* Ag$_{3}$Pm$_{5}$ [#140]: r²SCAN V/N 28 Å³/atom
* CSnTh$_{3}$ [#63]: r²SCAN V/N 26 Å³/atom
* Ag$_{2}$BaGeS$_{4}$ [#121]: r²SCAN+rVV10 V/N 23 Å³/atom; vs observed: volume = 23.36 Å³/atom (diffraction)
* Pb$_{2}$Se$_{3}$Tl [#71]: r²SCAN+rVV10 V/N 28 Å³/atom
* Ba$_{3}$Cu$_{2}$Li$_{5}$ [#127]: r²SCAN V/N 30 Å³/atom
* Ga$_{10}$Hf$_{11}$ [#139]: r²SCAN V/N 19 Å³/atom; vs observed: volume = 18.54 Å³/atom (diffraction)
* P$_{2}$Se$_{6}$Sn [#146]: HSE V/N 30 Å³/atom
* GaGeMo [#153]: r²SCAN V/N 15 Å³/atom
* pseudobrookite-type O$_{5}$Sc$_{2}$Ti: r²SCAN V/N 12 Å³/atom
* CdCu$_{2}$S$_{2}$SiTe$_{2}$ [#5]: r²SCAN+rVV10 V/N 23 Å³/atom
* Al$_{5}$O$_{12}$Sc$_{3}$ [#230]: r²SCANh V/N 10 Å³/atom
* Ba$_{3}$HfNb$_{4}$O$_{15}$ [#100]: r²SCANh V/N 14 Å³/atom
* Cr$_{3}$O$_{8}$Zn$_{3}$ [#166]: r²SCAN+U V/N 10 Å³/atom
* AgCs$_{2}$F$_{6}$Ga [#166]: HSE06+D3 V/N 18 Å³/atom
* In$_{7}$Y [#123]: r²SCAN V/N 26 Å³/atom
* AuNa$_{2}$P [#63]: r²SCAN V/N 21 Å³/atom
* CoSbTe [#10]: r²SCAN+rVV10 V/N 21 Å³/atom
* GeIr$_{2}$Sr$_{2}$ [#71]: r²SCAN V/N 23 Å³/atom
* Mg$_{2}$Sc$_{3}$Tc [#164]: revTPSS V/N 20 Å³/atom
* Al$_{3}$C$_{3}$Lu [#194]: r²SCAN V/N 12 Å³/atom
* CaRh$_{2}$Si$_{2}$ [#139]: r²SCAN V/N 17 Å³/atom
* ZrNbO4F [P2221]: HSE V/N 13 Å³/atom
* In$_{4}$O$_{9}$Sc$_{2}$ [#165]: r²SCAN+rVV10 V/N 12 Å³/atom
* CaPd$_{6}$Sb$_{4}$ [#187]: r²SCAN V/N 20 Å³/atom